Computed values

At the LC-ωPBE level, cubic BSb (F-43m) (on the r2SCAN structure) shows a calculated least direct gap of 7.96 eV. At the HSE06 hybrid DFT level, CsCl-type TlBr (Pm-3m) shows a lattice constant a of 4.033 Å. In experiments on TlBr (Pm-3m), a = 3.97 Å (CsCl type, 298 K). At the PBE+D3 level, BeAl2O4 (Pnma) shows a static dielectric constant of 9.1. In experiments on it, the static permittivity is 8.93 (chrysoberyl). According to HSE06 hybrid DFT, skutterudite RhAs3 has a calculated band gap of 0.00 eV. According to r²SCAN+D3, UB2 (P6/mmm) has a lattice constant a of 3.070 Å and a lattice constant c of 4.036 Å. Experimentally, it has a = 3.13, c = 3.99 Å (AlB2 type). According to HSE06 hybrid DFT, hexagonal Re2C (P6_3/mmc) has an elastic constant C33 of 1068 GPa, an elastic constant C44 of 291 GPa and an elastic constant C66 of 287 GPa. At the r²SCAN+D4 level, hexagonal Au2Nb (P6/mmm) shows a lattice constant a of 4.649 Å and a lattice constant c of 2.736 Å. When Au2Nb (P6/mmm) is measured, a = 4.63, c = 2.73 Å (diffraction). According to r2SCAN meta-GGA, AgInTe2 (I-42d) has a calculated band gap of 0.52 eV. When it is measured, the band gap is 0.96 eV (chalcopyrite).